According to HSE12s, wurtzite InSb (-2.4% strain applied along the [0001] axis) has a mean atomic volume of 34.4 Å³/atom. As measured, unstrained InSb (F-43m) has a volume of 34.12 Å³/atom (diffraction).
At the r²SCAN level, Au1 Na3 S2 [R32, rhombohedral] shows a hole effective mass (harmonic mean over directions) of 1.664 m_e.
According to r²SCAN, Co2 Hf1 In2 Ir2 Zr1 [P-4m2, tetragonal] has an elastic modulus C13 of 142.9 GPa, an elastic modulus C33 of 241.2 GPa, an elastic modulus C44 of 100.7 GPa, a maximum local spin moment of 1.399 μB, an orbital magnetic moment of the most magnetic element of 0.035 μB and a Poisson's ratio (Hill) of 0.312.
According to r2SCAN-L, Al1 Mn1 [Pm-3m, cubic] (-0.5% (110) biaxial strain) has a calculated electronic band gap of 0.00 eV.
According to rVV10, Re1 S8 Sn2 V1 [Imm2, orthorhombic] has a crystallographic density Dx of 4.955 g/cc, an average distance from each atom to its closest neighbor of 2.518 Å, a cell parameter a of 3.420 Å, a cell length b of 24.14 Å, a lattice constant c of 5.935 Å and a mean Sn-site bond distance (CN = 6) of 2.582 Å.
At the r²SCAN level, La1 O6 Pt1 Sb1 [P312, trigonal] (-2.4% (10-10) biaxial strain) shows a calculated minimum direct band gap of 2.817 eV.
At the GGA-PBEsol level, Al1 Fe1 Ni5 [P4/mmm, tetragonal] (remark: not the ground state) shows a DOS near EF (about ±0.4 eV) of 1.190 states/eV per atom, a GH of 64.40 GPa, a Hill Young's modulus EH of 171.5 GPa, a maximum zone-centre vibrational frequency of the computational cell of 407.5 cm^-1, a maximum local spin moment of 2.714 μB and a Poisson's ratio (Hill) of 0.331.
At the r²SCAN level, InBi [P42/mnm] shows a mean atomic volume of 40.7 Å³/atom. Experimentally, InBi (P4/nmm) has a volume of 29.88 Å³/atom (diffraction).
According to PBEsol+D3(BJ), F2 Kr1 [P4₂/mnm, tetragonal] (at 4 GPa) has a mean atomic volume of 16.8 Å³/atom.
At the optB88-vdW level, F2 O1 Sb2 Sr2 Ti2 [I4/mmm, tetragonal] shows a calculated electronic band gap of 0.00 eV.
At the r2SCAN+D4 level, Ag1 Al4 Au3 O8 [R-3m, rhombohedral] (remark: doubtful) shows a static dielectric constant ε0 of 11.2.
At the WC level, Np1 Os2 Si2 [I4/mmm, tetragonal] shows a DOS near EF (about ±0.2 eV) of 2.047 states/eV per atom, a spin polarisation of the electronic states near the Fermi level of 71.97 % and a maximum local spin moment of 3.214 μB.
According to GGA-PBEsol, Cu3 Mn1 Te4 [P-42m, tetragonal] (keeping the MnFe₃Te₄ lattice) has a net magnetization of 0.30 Bohr magnetons per atom.
According to GGA-PBEsol, NiAs-type IrSn [P6₃/mmc, hexagonal] has a θD^el of 262.9 K.
At the HSE12s level, Gd2BiO2 [I4/mmm] (-2% biaxial strain in the (001) plane) shows a DOS near EF (about ±0.2 eV) of 0.102 states/eV per atom, a spin polarisation of the electronic states near the Fermi level of -1.47 %, a maximum local spin moment of 6.950 μB, an energy relative to the unstrained structure of 9.899 meV atom⁻¹ and a direction-averaged in-plane stress σip (positive for tension) of -3.936 GPa.
At the GGA-PBEsol level, Ni12AlP3 [P4/mmm] (+0.8% biaxial strain in the (100) plane) shows a DOS near EF (about ±0.4 eV) of 0.755 states/eV per atom, an energy relative to the unstrained structure of 1.250 meV atom⁻¹ and a direction-averaged in-plane stress σip (positive for tension) of 2.334 GPa.
According to PET-MAD-S 1.6 (machine-learned potential), Al1 Cu1 Hg2 Se4 [Cm, monoclinic] (+1% strain applied along the [001] axis) has a mean atomic volume of 25.5 Å³/atom.
According to r²SCAN, Ba2 Ru1 S6 Sr1 [I4/m, tetragonal] (at 4.5 GPa) has a calculated electronic band gap of 0.00 eV.
According to r²SCAN, Mn3Fe6Ni4Pd2 [P-1] (on the lattice of Mn3Fe6Co2Ni4) has a calculated electronic band gap of 0.00 eV.
At the r2SCAN+SOC level, GdNiO2 [P4/mmm] shows a DOS near EF (about ±0.2 eV) of 0.121 states/eV per atom, a maximum local spin moment of 6.731 μB and a highest atom-resolved orbital moment mL in absolute value of 0.060 μB.
At the LDA level, Ge1 Si8 Sn3 [Cm, monoclinic] (-2.25% strain applied along the [001] axis) shows a mean atomic volume of 24.0 Å³/atom.
At the WC level, Ge1 La1 Ru2 Si1 [I4mm, tetragonal] shows a DOS near EF (about ±0.2 eV) of 0.441 states/eV per atom.
According to PET-OMat-S (machine-learned potential), C1 Cr3 N3 Nb1 [P3m1, trigonal] has a GH of 177.6 GPa, a Hill Young's modulus EH of 438.9 GPa, an elastic modulus C11 of 440.0 GPa, an elastic modulus C12 of 103.7 GPa, an elastic modulus C13 of 203.4 GPa and an elastic modulus C33 of 701.6 GPa.
According to HSE, F6 Sb1 Tl1 [R-3m, rhombohedral] (input structure in space group R-3m) has a calculated minimum direct band gap of 6.153 eV, a GH of 5.36 GPa, a Hill Young's modulus EH of 14.36 GPa, an elastic modulus C11 of 26.41 GPa, an elastic modulus C12 of 14.81 GPa and an elastic modulus C13 of 8.41 GPa.
According to r²SCAN, In3 Ni2 [P-3m1, trigonal] (-0.75% strain applied along the [11-20] axis) has a mean atomic volume of 17.6 Å³/atom. Experimentally, unstrained In3 Ni2 (P-3m1) has a volume of 17.65 Å³/atom (diffraction).
According to LDA, Bi1 Pd6 Te2 [I4mm, tetragonal] has a DOS near EF (about ±0.2 eV) of 0.617 states/eV per atom.
At the PET-OMAD-S (machine-learned potential) level, O5 Ta1 V1 [P-1, triclinic] shows a mean atomic volume of 11.0 Å³/atom. In experiments on O5 Ta1 V1 (Pnma), the volume is 16.19 Å³/atom (diffraction).
According to GGA-PBEsol, C2 Si1 Zr1 [P-4m2, tetragonal] (remark: without LO-TO splitting) has a highest optical phonon frequency at Γ of 721 cm^-1.
At the MACE-MPA-0 (machine-learned potential) level, MnTe [F-43m] (+1.5% biaxial strain in the (111) plane) shows an energy relative to the unstrained structure of 2.913 meV atom⁻¹ and a direction-averaged in-plane stress σip (positive for tension) of 0.950 GPa.
At the GGA-PBEsol level, Ag1 Ca1 Pb2 [P4/nmm, tetragonal] (remark: without LO-TO splitting) shows a highest optical phonon frequency at Γ of 171 cm^-1.
At the HSE level, Mo5 N3 V1 [P3m1, trigonal] shows a calculated electronic band gap of 0.00 eV.
At the vdW-DF2 level, Cd2 Co1 [Fddd, orthorhombic] shows a DOS near EF (about ±0.4 eV) of 0.608 states/eV per atom, a spin polarisation of the electronic states near the Fermi level of -32.29 % and a maximum local spin moment of 1.111 μB.